Formula, Symmetry, Case, Functional, Theoretical direct band gap [eV], observed
ordered Sc0.5In0.5N, R-3m, -, LDA, 2.713, -
WMo2S6, P3m1, "+2% strain along [11-20], no Poisson relaxation", PBEsol, 1.469, -
MgZnO2, P3m1, at 10 GPa, revPBE, 1.873, "MgZnO2 (alloy, P63mc): band gap 4.5 eV (film)"
SnGeSi2O8, Cmm2, -, PBEsol, 1.893, -